Within GGA-PBE, the (001) surface of B20 NiSi (P213) (11.3 Å film) is found to have a work function of 4.71 eV. Experimentally, NiSi (Pnma) has a work function of 4.84 eV.
The (11-20) facet of LuAuGe (lutetium gold germanide) (P63mc) (6.5 Å thick film) was studied in LDA (remark: doubtful), where its work function equals 4.57 eV.
A (11-20) thin film of titanium(II) sulfide (approximately 11 Å thick) was studied in GGA-PBEsol, where its work function equals 3.62 eV.
Within GGA-PBE, substitutional titanium on the bismuth site (Ti_Bi) in a sheet of BiSbS3 (1 out of 4) (remark: doubtful) is found to have a work function of 4.71 eV.
Within GGA-PBE, the (100) facet of CaMnSi (calcium manganese silicide) (P4/nmm) (5.9 Å thick film) is found to have a work function of 3.19 eV.
Within vdW-DF, rock-salt titanium mononitride(110) surface (4.5 Å thick film) is found to have a work function of 3.07 eV. In the lab, TiN (Fm-3m) shows a work function of 3.74 eV.
Within vdW-DF-C09, a (110) thin film of VPtSi (vanadium platinum silicide) (thickness: approx. 8 Å, indexing: ordered cell, substitution: Zr for outermost Si) is found to have a work function of 3.34 eV.
Within GGA-PBE, the (100) facet of W2Mo intermetallic (C2/m) (9.5 Å thick film) is found to have a work function of 4.05 eV.
The (001) surface of Pd (Fm-3m) (11.6 Å film) was studied in GGA-PBEsol, where its work function equals 5.27 eV. When Pd (Fm-3m) is measured, the work function is 5 eV (polycrystal, outgassed and annealed at high temperature in high vacuum).
fluorite-type scandium dihydride(110) surface (Fm-3m) (8.4 Å thick film) was studied in r²SCAN, where its work function equals 2.08 eV.
The (100) facet of MgAg3 intermetallic (I4/mmm) (10.2 Å thick film) was studied in GGA-PBEsol, where its work function equals 4.05 eV.
The (010) surface of CoNiGe2 (Pmc21) (6.0 Å film) was studied in LDA, where its work function equals 4.45 eV.
Within LDA, CoNiGeSi3(11-20) surface (R3m) (5.8 Å thick film) is found to have a work function of 4.92 eV.
Within GGA-PBE, the (010) facet of ZrPtSi (zirconium platinum silicide) (Pnma) (7.8 Å thick film) is found to have a work function of 4.40 eV.
Within r²SCAN, bcc chromium metal(001) surface (7.0 Å thick film) (remark: doubtful) is found to have a work function of 4.07 eV. Experimentally, Cr (Im-3m) has a work function of 4.5 eV.
Within GGA-PBE, the (11-20) facet of FeCoSi4 (iron cobalt silicide) (R-3m) (3.8 Å thick film) (remark: doubtful) is found to have a work function of 4.75 eV.